formula  space group  system  functional  remark  result  observed
Ag6MgCl8  Fm-3m  (110) biaxial strain, ε = +1.6%  PW91  -  computed band-gap energy 1.06 eV  -
zinc blende scandium nitride  -  -  DFT-PBEsol  -  volume 14.2 Å^3/atom  ScN (Fm-3m): volume = 11.46 Å³/atom (diffraction)
In8Te4Se3S  -  isolated sheet, biaxial strain ε∥ = +3%  GLLB-SC  -  directional harmonic mean hole mass ⟨1/mh*⟩⁻¹ 2.076 mₑ  -
BiCa6SbN2  Fm-3m  -  PET-OMat-S (machine-learned potential)  -  Voigt–Reuss–Hill shear modulus 47.77 GPa; Young's modulus (Voigt–Reuss–Hill average) 110.9 GPa; elastic modulus C11 116.0 GPa; elastic modulus C12 23.81 GPa; elastic modulus C44 48.93 GPa; Voigt-Reuss-Hill Poisson ratio ν_VRH 0.161  -
VWC2  Pmm2  -  optB86b-vdW  -  volume 9.9 Å^3/atom  -
CuCo2  P-3m1  (0001) biaxial strain, ε = -1%  DFT-PBEsol  doubtful  E_strained − E_unstrained 3.274 meV atom⁻¹  -
BiSbTe3  P2_1/m  (001) biaxial strain, ε = -1%  PBE+D3(BJ)  -  unit cell dimension a 7.409 Å; b 4.266 Å; unit cell dimension c 10.58 Å; mass density 7.271 g/cm^3; average nearest-neighbor distance 3.012 Å; min. Te–1NN distance 2.931 Å  -
rock salt silver bromide  -  P = 4 GPa  GW (G0W0@PBE)  -  computed smallest direct gap 3.926 eV  AgBr (phase not stated) at ambient pressure: smallest direct gap = 4.44 eV (4.2 K, exciton peak plus binding energy, optical absorption)
CdHgZn2Te4  R3m  -  Stillinger-Weber (force field)  without LO-TO splitting  highest Γ-point phonon frequency 268 cm^-1  -
In6N5P  Cm  -  SevenNet-0 (machine-learned potential)  without LO-TO splitting  highest Γ-point phonon frequency 471 cm^-1  -
KO3Br  R3m  +2.4% uniaxial strain along [1-100]  DFT-PBEsol  -  direction-averaged optical dielectric constant 2.736; mean long-wavelength refractive index 1.654  unstrained KO3Br (trigonal, R3m): refractive index = 1.599 (at 589 nm, along c)
ZrFe2BaO6  R3  -  CHGNet 0.3.0 (machine-learned potential)  -  frequency of the lowest Γ-point optical mode (negative values denote imaginary frequencies) 101.1 cm^-1  -
H3AlO3  P2_12_12_1  (001) biaxial strain, ε = -1%  DFT-PBE  -  volume 6.7 Å^3/atom  unstrained H3AlO3 (P21/c): volume = 7.54 Å³/atom (diffraction)
Al2GaAs3  P-3m1  -  vdW-DF2  -  density of states within about 0.4 eV of the Fermi energy 0.558 states/eV per atom  -
NiCoFe14  Cmmm  -  DFT-PBEsol  -  volume 11.0 Å^3/atom  -
AlMg  R-3m  under uniaxial strain of -3% in the [1-100] direction  MEAM (force field)  -  E_strained − E_unstrained 3.269 meV atom⁻¹; uniaxial stress (tension positive) -1.773 GPa  -
L10 GaTi  P4/mmm  under uniaxial strain of -2.4% in the [001] direction  DFT-r2SCAN  -  density of states within about 0.2 eV of the Fermi energy 0.645 states/eV per atom; mean Fermi velocity ⟨vF⟩ 4.614 10⁵ m/s; E_strained − E_unstrained 4.422 meV atom⁻¹; uniaxial stress (tension positive) -3.248 GPa  -
SnV2MnO6  P2_1/m  -  DFT-r2SCAN  -  net magnetization 0.10 μB per atom  -
NaCuSe  P4/nmm  -  DFT-PBE  without LO-TO splitting  highest Γ-point phonon frequency 172 cm^-1  -
GeSiO4  P321  -  SCAN  -  electron band mass 0.56 mₑ  -
ScLuSi2O7  C2  -  DFT-PBEsol  doubtful: the differences between the cells may be largely numerical noise or rounding  electron band mass 2.12 mₑ  -
CuSe2O5  C2/c  -1.5% biaxial strain in the (010) plane  r2SCAN+D3(BJ)  not the ground state  maximum site-projected spin moment 0.647 μB; E_strained − E_unstrained 1.348 meV atom⁻¹; mean in-plane normal stress in the tension-positive convention -0.840 GPa  unstrained CuSe2O5 (monoclinic, C2/c): ordered moment = 0.52 μB (single crystal, for Cu, 6 K, single-crystal neutron diffraction)
Mg2SSe  P3m1  -  DFT-PBE  -  volume 24.9 Å^3/atom  -
Mg8S4Se3Te  P3m1  +1.5% biaxial strain in the (0001) plane  DFT (LDA)  -  electron band mass 0.20 mₑ  -